C$_{20}$H$_{10}$F$_6$ [C2/c] | HSE06 | calculated band gap: 2.9 eV
Fr$_2$ZrS$_3$ [Cmcm] | HSE06 | calculated band gap: 2.8 eV
Cs$_2$CuCmBr$_6$ [Fm$\bar{3}$m] | HSE06 | calculated band gap: 3.7 eV
Nd2O2S [P-3m1] | HSE06 (remark: 4f levels left out) | calculated band gap: 3.9 eV; vs experiment: band gap = 4.28 eV (optical band gap)
ScHBr$_2$ [R3m] | HSE06 | calculated band gap: 3.5 eV
RbPuH$_2$Br$_8$ [P$\bar{1}$] | HSE06 | calculated band gap: 1.5 eV
SrY$_6$OsBr$_{12}$ [R$\bar{3}$] | r2SCAN+rVV10 | calculated band gap: 0.0 eV
cobalt antimony sulfide [Pbca] | HSE06 | calculated band gap: 1.3 eV; vs experiment: band gap = 0.62 eV (single crystal, 10 K, absorption edge in optical conductivity)